Calculated properties

B3LYP-D4/C-PCM gives the first transition state in the aqueous cleavage of the Si-H bond of Si(GeH3)F2-H (a cluster model of SiGe) by water (3 further explicit waters, in pure water, associative path; at this point: Si-O forms and 2 H transfers) a distance between the central Si and the leaving H of 1.486 Å, a magnitude of the imaginary vibrational frequency of 544 cm^-1, an incipient Si–O bond length of 1.817 Å and an angle between the incoming and leaving groups at the reaction center of 92 deg.

r2SCAN+rVV10 gives (1-ethyl-1,4-cyclohexadiene)(ethylbenzene)ruthenium adsorbed on bare (111) face of platinum (slab cell with a surface area of 1.07 nm²) (remark: crowded by its periodic images; its electronic state is in doubt; the adsorbed molecule has a nearly broken bond) an energy of molecular adsorption, with negative values meaning bound of -3.61 eV.

r2SCAN on r2SCAN+rVV10 geometries gives a surface O atom (bonded to H and Al, and to Si of the adsorbate; 0.2 Å below the adsorbate-free surface's top heavy atom) beside intact adsorbed SiF2 on amorphous Al2O3 with 7.2 OH per nm² (coverage 0.90 per nm²) (remark: one small patch, and a learned potential made the glass; the surface is metastable, as it has a lower form; a bond of the surface opens) a Bader charge on O in the ground state of -1.49 e and a final-state Bader charge of O, including the core-hole charge of -0.92 e.

PBEsol predicts that Ta in the symmetric tilt Σ3(112)/[1-10] GB of fcc Rh (0.71 nm² per solute atom) (remark: only its sign in r2SCAN was checked against measurements) has a Rice-Wang change in work of separation per solute atom, solute at its most stable site on either fracture surface (negative if embrittling) of -0.35 eV.

ωB97M-V//r2SCAN+rVV10 predicts that the reaction O-H* + Mo(NtBu)2(NMe2)2 → O-Mo(NtBu)(NHtBu)(NMe2)2* (Mo(NtBu)2(NMe2)2 = bis(tert-butylimido)bis(dimethylamido)molybdenum) on amorphous SiO₂ with 4.1×10¹⁴ OH/cm² (slab cell with a surface area of 1.45 nm²) (remark: not checked against measurements; one patch of a glass that a learned potential made; the reference surface relaxed to a lower form; the slab has a lower form) has a reaction energy before product desorption, relative to the separated reactants of -1.70 eV.

HSE06 gives the point defect Sb_Al in Al₇InN₈ (space group Cm, no. 8) (atomically ordered alloy, substitution at the 2a Wyckoff site, 4 neighbouring N atoms, average site–N distance 1.91 Å) (remark: a charge may not be stable; the host's gap may be too narrow) a double donor level (2+/+) above E_v of 2.76 eV, a double donor level (2+/+) below E_c of 1.79 eV, a donor level (+/0) above E_v of 2.83 eV and a donor level (+/0) below E_c of 1.72 eV.

r²SCAN predicts that an O atom (bonded to 2 In, 1 Ga and 1 Zn; 2.48 Å from the defect) at interstitial H (charge +1; as a hydroxyl; nearest metals Zn at 2.2 Å, Ga at 2.5 Å, In at 2.6 Å, In at 2.9 Å and In at 2.9 Å) in a-InGaZnO (In:Ga:Zn = 3:1:2) (remark: not checked against measurements; a learned potential made the glass; without the cell's charged background, about 0.2 eV higher per unit of positive charge; with the core hole its sign may differ) has an O 1s BE shift (initial state only) vs. mean O BE of the defect-free film of 0.33 eV and an O 1s BE shift (initial state only, same atom, defective minus pristine) of 0.06 eV.

HSE06//r2SCAN+rVV10 gives the reaction HCl(g) → HCl(surface, split or whole) on HCl adsorbed on clean Si(100)-p(2×2) with tilted dimers, 6.8 molecules nm⁻² (A = 1.18 nm² per surface cell) (remark: r2SCAN+rVV10 missed its lab check on metals; a rebuilt layer, which a real surface needn't reach) an average ΔE of reaction over the coverage range from zero to the present coverage of -1.71 eV and a mean differential reaction energy over the coverage step from 5.1 per nm² to this coverage of -0.66 eV.

r2SCAN-D4/SMD//B3LYP-D4 with no outer waters gives the aqueous conversion of [Sr(OH)2(H2O)6] (distorted square antiprismatic, singlet) to [Sr(OH)2(H2O)5] (capped trigonal prismatic, singlet) (balanced by liquid water) (remark: not checked against measurements) a standard ΔG at 25 °C of 0.9 kJ mol⁻¹.

HSE06 predicts that Ti on Hf's site in HfZrO4 (space group Pc) (polar orthorhombic phase, Hf and Zr in alternate (001) planes, charge +2, spin 1, about C1 symmetry, nucleus: O with 2 Zr at 2.02 to 2.26 Å and 1 Hf at 2.12 Å, 2.68 Å from the atom with the most spin) (remark: a lower, rearranged state exists) has a net p-electron spin within the atom's projector augmented-wave sphere of 0.049 electrons.

PBEsol gives O in hcp Ru at the symmetric tilt grain boundary with boundary plane (10-12) and rotation axis [1-210] (0.69 nm² per solute atom) (remark: only its sign in r2SCAN was checked against measurements) a change in Griffith work of interfacial separation per solute atom (Rice-Wang, negative if embrittling), solute kept at the site where cleavage finds it of -3.35 eV.

r2SCAN+rVV10 gives a free-standing (111) slab of polar orthorhombic (Pca21) ZrO₂ with 5 cation layers (polar axis along c, 3 HCl adsorbed on each surface per 46 Å² cell) (remark: not checked against measurements; it may have no barrier to the lower form; only metastable) an expansion (+) or contraction (−) of the 1–2 cation layer spacing relative to bulk (numbering starts at the face the polarization points toward) of -0.2 %, an expansion (+) or contraction (−) of the 2–3 cation layer spacing relative to bulk (numbering starts at the face the polarization points toward) of 0.9 %, an expansion (+) or contraction (−) of the 3–4 cation layer spacing relative to bulk (numbering starts at the face the polarization points toward) of 0.8 % and an expansion (+) or contraction (−) of the 4–5 cation layer spacing relative to bulk (numbering starts at the face the polarization points toward) of 2.4 %.

CCSD(T)//PBE0-D3(BJ) predicts that the gas-phase reaction SiMe(OMe)3 + H2O → Si(OH)(OMe)3 + CH4 (remark: not checked against measurements; the barrier from the reactants' complex may be much higher) has a Δ‡H (one step, 298 K, from separated reactants) of 172.3 kJ mol⁻¹.

ωB97M-V//ωB97X-D3(BJ) predicts that gaseous RuO2F2 (name: difluorodioxoruthenium) (remark: not checked against measurements; unsure, as CCSD(T) disagrees) has a vertical ionization energy of 11.47 eV, a vertical electron affinity of 3.04 eV and a vertical detachment energy (VDE) of the anion of 3.90 eV.

HSE06 on r2SCAN+rVV10 geometries predicts that a (111)-oriented SrTiO₃/SrZrO₃ perovskite superlattice (layers alternately 2 and 2 cation planes thick, stress-free, Pc space group) (remark: not checked against measurements) has a theoretical electronic band gap of 4.15 eV.

In experiments on Ta2C (P-3m1), the formation enthalpy is -200.4 kJ/mol (powder, 298 K, torsion-effusion CO equilibrium pressures at 1740-1900 K). r2SCAN+rVV10//rev-vdW-DF2 predicts that α-tantalum hemicarbide (space group P-3m1, no. 164) (remark: not checked against measurements) has an E_form of -0.71 eV atom⁻¹.